Simulation summary

TiO₂-II (Pbcn), +3.6% shear strain between [001] and [100] by HISS -> computed E_gap 4.93 eV; vs expt.: TiO2 (Pbcn): band gap = 3.18 eV (powder, nanostructure, valence-loss EELS and UV-VIS diffuse reflectance)
cubic perovskite MgCsCl₃ (Pm-3m) by B3PW91 -> computed E_gap 5.74 eV; vs expt.: MgCsCl3 (P63/mmc): band gap = 8.5 eV
monoclinic Sc₂Te₂Se (Cc) by WC -> computed E_gap 0.44 eV
SrCaNb2B8 (Immm) by HSEsol -> computed E_gap 0.00 eV
monoclinic CdZn₂HgSSe₃ (Cm), +0.75% biaxial strain in the (001) plane by AM05 -> computed E_gap 0.53 eV
rhombohedral Ag₃LiNa₂C₆ (R32) by TASK -> computed E_gap 3.14 eV
trigonal SnHfS₄ (P3m1), +1.5% biaxial strain in the (0001) plane, other dimensions held by r2SCAN+D3(BJ) -> computed E_gap 1.48 eV
tetragonal HfTiCN (I-4m2) by mBEEF -> computed E_gap 0.00 eV